According to r2SCAN, Cu on the Cd site in tetragonal CdHg3S4 [I-42m, tetragonal] (1 out of 4) has a unit-cell parameter a of 5.846 Å, a c-axis lattice parameter of 11.85 Å, an average distance from the dopant site to its 4 nearest neighbors of 2.297 Å and a relative change in volume per atom of -2.611 %.

According to r2SCAN, tetragonal ScAgAs2 [P4/nmm, tetragonal] has a unit-cell parameter a of 3.840 Å, a c-axis lattice parameter of 10.16 Å, a density of 6.709 g/cm^3, an average nearest-neighbor distance of 2.765 Å and a min. internuclear distance of 2.715 Å.

According to r2SCAN, Sn on the Zr site in rhombohedral Zr3Ag3S8 [R-3m, rhombohedral] (1 out of 6) has a unit-cell parameter a of 7.576 Å, a c-axis lattice parameter of 18.87 Å, an average distance from the dopant site to its 6 nearest neighbors of 2.592 Å and a relative change in volume per atom of 0.453 %.

At the r2SCAN level, Ga on the Pb site (6-fold site) in orthorhombic Pb2STe [Pmc21, orthorhombic] (1 out of 16) shows a unit-cell parameter a of 4.303 Å, a cell length b of 7.468 Å, a c-axis lattice parameter of 8.126 Å and a relative change in volume per atom of -0.832 %.

At the r2SCAN level, Sn on the Zr site (next to 3 S and 3 Se) in a sheet of Zr2TiS3Se3 (1 out of 6) shows a unit-cell parameter a of 3.684 Å, a cell length b of 19.09 Å, a vertical height h between the lowest and highest atoms of 3.277 Å, an average distance from the dopant site to its 6 nearest neighbors of 2.638 Å and a per-atom area change ΔA/A_0 of 0.366 %.

At the r2SCAN level, Al substituting for Pb (site 2 of 3) in Pb3Sn2HgTe6 [Pm] (1 in 6) shows a unit-cell parameter a of 7.771 Å, a cell length b of 4.496 Å, a c-axis lattice parameter of 11.11 Å, an average distance from the dopant site to its 6 nearest neighbors of 2.890 Å and a relative change in volume per atom of -3.010 %.

At the r2SCAN level, P substituting for Se (site 2 of 2) in In4S3Se3 [C2] (1 in 9) shows a unit-cell parameter a of 11.75 Å, a cell length b of 6.756 Å, a c-axis lattice parameter of 7.166 Å, an average distance from the dopant site to its 4 nearest neighbors of 2.637 Å and a relative change in volume per atom of -0.491 %.

At the HSE06 level, B substituting for Si in wadsleyite (Mg2SiO4) [Imma] (1 in 4) shows a unit-cell parameter a of 5.635 Å, a cell length b of 11.47 Å, a c-axis lattice parameter of 8.196 Å, an average distance from the dopant site to its 4 nearest neighbors of 1.507 Å and a relative change in volume per atom of -1.548 %.

At the r2SCAN+D3(BJ) level, Br on the Cl site (site 6 of 6) in monoclinic AlICl6 [P21, monoclinic] (1 out of 24) shows a unit-cell parameter a of 6.093 Å, a cell length b of 10.98 Å, a c-axis lattice parameter of 7.025 Å, a mean distance between the dopant and the closest atom of 2.488 Å and a relative change in volume per atom of 0.752 %.

At the r2SCAN level, P on the N site (site 3 of 3) in trigonal Ti5NbC3N3 [P3m1, trigonal] (1 out of 12) shows a unit-cell parameter a of 3.067 Å, a c-axis lattice parameter of 15.09 Å, an average distance from the dopant site to its 6 nearest neighbors of 2.312 Å and a relative change in volume per atom of 2.367 %.

At the r2SCAN level, Au2In2SnBi [R3m] shows a unit-cell parameter a of 4.646 Å, a c-axis lattice parameter of 24.52 Å, a density of 10.34 g/cm^3, an average nearest-neighbor distance of 2.873 Å and a min. internuclear distance of 2.829 Å.

At the PBEsol level, trigonal Al6P2AsSb3 [P3m1, trigonal] shows a unit-cell parameter a of 4.120 Å and a c-axis lattice parameter of 20.41 Å.

According to PBEsol, tetragonal Pd9NiSn2 [P4/mmm, tetragonal] (remark: not the ground state; doubtful) has a unit-cell parameter a of 3.952 Å and a c-axis lattice parameter of 11.52 Å.

According to r2SCAN, Ga on the Si site (site 1 of 3) in monoclinic Sn2Si3Ge5 [Cm, monoclinic] (1 out of 9) has a unit-cell parameter a of 13.56 Å, a cell length b of 4.063 Å, a c-axis lattice parameter of 9.999 Å, an average distance from the dopant site to its 4 nearest neighbors of 2.445 Å and a relative change in volume per atom of 0.437 %.

At the r2SCAN level, Ge on the As site in rhombohedral Sc2AsO [R-3m, rhombohedral] (1 out of 7) shows a unit-cell parameter a of 3.512 Å, a c-axis lattice parameter of 17.36 Å, an average distance from the dopant site to its 6 nearest neighbors of 2.611 Å and a relative change in volume per atom of 0.223 %.

According to r2SCAN, W on the Hf site in orthorhombic Hf2ZrTaSi2 [Fmm2, orthorhombic] (1 out of 12) has a unit-cell parameter a of 5.178 Å, a cell length b of 9.033 Å, a c-axis lattice parameter of 9.130 Å, an average distance from the dopant site to its 15 nearest neighbors of 3.096 Å and a relative change in volume per atom of -1.069 %.

According to r2SCAN, LaTa4O12 [Im-3m] has a unit-cell parameter a of 7.880 Å.

At the r2SCAN level, Cd on the In site (site 1 of 2) in monoclinic InGaN2 [Cc, monoclinic] (1 out of 12) shows a unit-cell parameter a of 6.771 Å, a cell length b of 11.60 Å, a c-axis lattice parameter of 5.442 Å, an average distance from the dopant site to its 4 nearest neighbors of 2.224 Å and a relative change in volume per atom of 0.140 %.

As measured, Ag2ZnSiO4 (Pc) has a = 5.42 Å (powder X-ray diffraction, on the paper's own axes). According to HSE06, monoclinic Ag2ZnSiO4 [Pc, monoclinic] has a unit-cell parameter a of 5.472 Å, a cell length b of 5.543 Å, a c-axis lattice parameter of 8.817 Å, a density of 5.863 g/cm^3, an average nearest-neighbor distance of 1.855 Å and a lattice parameter β (conventional cell) of 127.8 degrees.

At the r2SCAN level, rhombohedral Pt2AgCu4 [R3m, rhombohedral] shows a unit-cell parameter a of 2.706 Å, a c-axis lattice parameter of 44.96 Å, a density of 13.15 g/cm^3, an average nearest-neighbor distance of 2.566 Å and a min. internuclear distance of 2.488 Å.

At the r2SCAN level, monoclinic WTiO4 [P21, monoclinic] shows a unit-cell parameter a of 4.876 Å, a cell length b of 4.764 Å and a c-axis lattice parameter of 5.253 Å.

According to r2SCAN, AuZnGe [F-43m] has a unit-cell parameter a of 6.076 Å, a density of 9.919 g/cm^3, an average nearest-neighbor distance of 2.631 Å and a min. internuclear distance of 2.631 Å.

According to r2SCAN, Ba substituting for Cs in Cs2CoS2F [P-3m1] (1 in 8) has a unit-cell parameter a of 3.774 Å, a c-axis lattice parameter of 10.95 Å, an average distance from the dopant site to its 3 nearest neighbors of 2.650 Å and a relative change in volume per atom of 1.785 %.

According to r2SCAN, Hf5Ga2N3 [R-3m] has a unit-cell parameter a of 3.191 Å and a c-axis lattice parameter of 49.66 Å.

At the r2SCAN level, Ge on the Al site in tetragonal TaW6Al [P4/mmm, tetragonal] (1 out of 4) shows a unit-cell parameter a of 4.486 Å, a c-axis lattice parameter of 6.357 Å, an average distance from the dopant site to its 8 nearest neighbors of 2.750 Å and a relative change in volume per atom of -0.047 %.

At the r2SCAN level, tetragonal ZrNiGe [P4/nmm, tetragonal] shows a unit-cell parameter a of 3.840 Å, a c-axis lattice parameter of 6.422 Å, a density of 7.805 g/cm^3, an average nearest-neighbor distance of 2.556 Å and a min. internuclear distance of 2.449 Å.

According to r2SCAN, Re on the Ge site (6-fold site) in gamma-Ge3N4 [Fd-3m, cubic] (1 out of 12) has a unit-cell parameter a of 8.270 Å, an average distance from the dopant site to its 6 nearest neighbors of 2.062 Å and a relative change in volume per atom of 2.013 %.

At the HSE06 level, trigonal RaAs2O6 [P-31m, trigonal] shows a unit-cell parameter a of 4.897 Å, a c-axis lattice parameter of 6.031 Å, a density of 6.255 g/cm^3, an average nearest-neighbor distance of 1.936 Å and a min. internuclear distance of 1.835 Å.

According to r2SCAN, cubic Sr2OsH6 [Fm-3m, cubic] has a unit-cell parameter a of 7.617 Å.

At the r2SCAN level, trigonal Cs2La2SSe3 [P3m1, trigonal] shows a unit-cell parameter a of 4.443 Å and a c-axis lattice parameter of 16.60 Å.

According to r2SCAN, tetragonal HfPd6In [P4/mmm, tetragonal] has a unit-cell parameter a of 3.993 Å and a c-axis lattice parameter of 7.976 Å.

According to r2SCAN, As on the Pt site in A15 Mo3Pt [Pm-3n, cubic] (6.25% As doping) has a unit-cell parameter a of 4.982 Å, an average distance from the dopant site to its 12 nearest neighbors of 2.762 Å and a relative change in volume per atom of -0.154 %.